Computed values

1. ZrGeTe (P4/nmm), +2.4% uniaxial strain along [001], other dimensions held: r2SCAN+rVV10 (remark: without LO-TO splitting) highest-frequency Γ mode without LO–TO splitting 232 cm^-1
2. lutetium niobium oxide LuNbO<sub>4</sub> (P-4m2): SevenNet-l3i5 (machine-learned potential) volume 11 Å³/atom
3. Nb2CN (P4/nmm), +1.5% uniaxial strain along [001]: DFT (PBEsol) N(E) within ~0.2 eV of E<sub>F</sub> 0.434 states/eV per atom
4. α-cristobalite GeO<sub>2</sub>, (001) in-plane biaxial strain of +2.4%, no out-of-plane cell relaxation: DFT-LDA lowest zone-center optical phonon frequency (negative if imaginary) 64.09 cm^-1
5. Ru (Fm-3m): GFN1-xTB (tight binding) volume 14 Å³/atom; vs observed: Ru (P63/mmc): volume 13.55 Å³/atom (diffraction)
6. cobalt nickel silicide Co<sub>3</sub>Ni<sub>2</sub>Si<sub>10</sub> (C2/m), -1.5% strain applied along the [010] axis: MACE-MPA-0 (machine-learned potential) volume 13 Å³/atom
7. copper oxide CuO (P4<sub>2</sub>/mmc), +1% strain applied along the [100] axis: DFT (PBEsol) volume 11 Å³/atom; vs observed: unstrained CuO (C2/c): volume 10.13 Å³/atom (diffraction)
8. Na4GeO3 (Cc): DFT-LDA E<sub>f</sub> -1.6 eV per atom
9. Al5PAs4 (R3m), -0.5% biaxial strain in the (0001) plane: revTPSS calculated E<sub>g</sub>^dir 2.343 eV
10. Ti<sub>3</sub>Co<sub>2</sub>Al<sub>2</sub> intermetallic (C2/m): DFT (PBEsol) E<sub>f</sub> -0.4 eV per atom
11. potassium lanthanum hafnium oxide KLaHf<sub>2</sub>O<sub>6</sub> (Amm2), pressure 8 GPa, input symmetry Amm2 (No. 38): PET-OMAD-S (machine-learned potential) volume 13 Å³/atom
12. CoFe intermetallic (Cm): DFT (PBEsol) N(E) within ~0.2 eV of E<sub>F</sub> 0.796 states/eV per atom, spin polarization ratio near the Fermi energy -61.23 %, highest spin moment of any atom 2.595 μ_B; vs observed: Fe0.5Co0.5 (B2, Pm-3m): ordered moment 3 μB (for Fe, ordered alloy, approximate value, polarised neutron diffraction)